First-principles data

We ran DFT-PBEsol on tetragonal PdPtSi₄ in #123 (15 GPa) and found that its theoretical electronic band gap is 0.00 eV.

As measured, BN (hexagonal, P63/mmc) at ambient pressure has a highest zone-centre phonon of 1370 cm⁻¹ (Lorentz oscillator parameters from literature infrared data). We ran r²SCAN+rVV10 on hexagonal BN in #187 (3 GPa) (remark: without LO-TO splitting) and found that its ω_max(Γ) is 1382 cm-1.

We ran MACE-MPA-0 (machine-learned potential) on hexagonal Ni₃Nb in #194 and found that its Hill-averaged shear modulus G_H is 95.87 GPa, its Young's modulus (Voigt–Reuss–Hill average) is 252.0 GPa, its elastic stiffness constant C11 is 366.4 GPa, its elastic stiffness constant C12 is 171.1 GPa, its elastic stiffness constant C13 is 150.5 GPa and its elastic stiffness constant C33 is 356.1 GPa.

When Ta6GeSi2 in P-62m is calculated with DFT-r2SCAN, the theoretical electronic band gap is 0.00 eV.

We ran vdW-DF3-opt1 on monoclinic Zn₅Ti in #10 and found that its theoretical electronic band gap is 0.00 eV.

When trigonal Sr₂SF₂ in #164 is calculated with PET-MAD-S 1.6+D3(BJ) (machine-learned potential), the heat of formation is -3.61 eV/atom.

When cubic PtRh₃ in #221 is calculated with DFT-r2SCAN, the density of states within about 0.2 eV of the Fermi energy is 1.522 states/eV per atom, the mean Fermi speed is 4.295 10⁵ m/s, the isotropically averaged Drude plasma energy is 9.469 eV, the ρ_0λ averaged over transport directions is 3.326 10⁻¹⁶ Ω m² and the energy per atom referenced to the I4/mmm structure is 4.31 meV per atom.

We ran HISS on rhombohedral TlInK₂I₆ in #146 and found that its theoretical direct gap E_g,dir is 2.632 eV.

When trigonal Cu₃CsS₂ in #164 is calculated with PBEsol+D3(BJ), the theoretical direct gap E_g,dir is 1.674 eV.

We ran DFT-r2SCAN on orthorhombic In₂MoSbO₈ in #65 (remark: not the ground state) and found that its average electron effective mass is 0.70 m_0.

When ScSi2 (P6/mmm) is measured, the volume is 14.97 Å³/atom (diffraction). When orthorhombic ScSi₂ in #63 is calculated with OFR2, the volume per atom is 16.7 Å3/atom.

We ran DFT-r2SCAN on AgNi2VS4 in P-42m (+2.4% uniaxial strain along [110]) and found that its average transverse strain is -0.949 %.